Computed values

[r2SCAN meta-GGA] VSnTeS2Se (space group No. 8) (remark: doubtful: it includes the strain energy of another functional's geometry): formation enthalpy = -0.53 eV atom⁻¹
[RPA@r2SCAN] BaAlTe2F (space group P4/mmm): formation enthalpy = -1.73 eV atom⁻¹
[HSE06 hybrid DFT] Cs2PdHg2Cl8 (space group No. 12) (remark: doubtful: it includes the strain energy of another functional's geometry): formation enthalpy = -1.19 eV atom⁻¹
[DFT-LDA] In7P2As3Sb2 (space group No. 160) (remark: doubtful: it includes the strain energy of another functional's geometry): formation enthalpy = -0.15 eV atom⁻¹
[DFT (PBEsol)] CaWO4 (space group No. 13): formation enthalpy = -2.70 eV atom⁻¹ [experiment: CaWO4 (tetragonal, I41/a): formation enthalpy = -1641 kJ/mol]
[r2SCAN meta-GGA] Cs3RhO4 (space group No. 139): formation enthalpy = -1.24 eV atom⁻¹
[DFT (PBEsol)] Nb4MoSi3C8 (space group No. 156): formation enthalpy = 0.16 eV atom⁻¹
[DFT-LDA] BaPbRhGe2 (space group No. 107): formation enthalpy = -0.54 eV atom⁻¹
[rev-vdW-DF2] Ti2PbN (space group No. 166) (remark: doubtful: it includes the strain energy of another functional's geometry): formation enthalpy = -0.96 eV atom⁻¹
[DFT (PBEsol)] CsTlRuBr6 (space group F-43m): formation enthalpy = -0.91 eV atom⁻¹
[BLYP] CaInVF6 (space group No. 149) (remark: doubtful: it includes the strain energy of another functional's geometry): formation enthalpy = -3.21 eV atom⁻¹
[r2SCAN meta-GGA] defect pyrochlore NaTaO3 (remark: doubtful: it includes the strain energy of another functional's geometry): formation enthalpy = -2.82 eV atom⁻¹ [experiment: NaTaO3 (orthorhombic perovskite, Pnma): formation enthalpy = -1378 kJ/mol (powder, 298 K, oxide melt solution calorimetry with thermochemical cycle)]
[MS1] Ta3MoN2 (space group No. 156): formation enthalpy = -0.53 eV atom⁻¹
[r2SCAN+D3(BJ)] MgSnN2 (space group No. 166): formation enthalpy = -0.52 eV atom⁻¹
[MACE-MPA-0 (machine-learned potential)] YIn3Ge4O14 (space group No. 166): formation enthalpy = -2.01 eV atom⁻¹
[optB88-vdW] MnFePtPd (space group No. 44) (remark: doubtful: it includes the strain energy of another functional's geometry): formation enthalpy = -0.10 eV atom⁻¹
[SevenNet-l3i5 (machine-learned potential)] Y2CoNi (space group P4/mmm): formation enthalpy = -0.27 eV atom⁻¹
[DFT-LDA] RbK2Ag3C6 (space group C2/m) (remark: doubtful: it includes the strain energy of another functional's geometry): formation enthalpy = 0.51 eV atom⁻¹
[AM05] Mg4SSe2Te (space group No. 121): formation enthalpy = -1.15 eV atom⁻¹
[r2SCAN meta-GGA] tetragonal La3Ni2O7: formation enthalpy = -2.76 eV atom⁻¹
[DFT-LDA] Ba2SrTi3O9 (space group No. 8) (remark: doubtful: it includes the strain energy of another functional's geometry): formation enthalpy = -3.49 eV atom⁻¹
[DFT-LDA] TlBiS (space group No. 12) (remark: doubtful: it includes the strain energy of another functional's geometry): formation enthalpy = -0.16 eV atom⁻¹
[r2SCAN meta-GGA] Mn2Ge (space group No. 194), spins ferromagnetic (remark: doubtful: it includes the strain energy of another functional's geometry): formation enthalpy = -0.02 eV atom⁻¹
[DFT (PBEsol)] Zr5Ta (space group No. 189): formation enthalpy = 0.09 eV atom⁻¹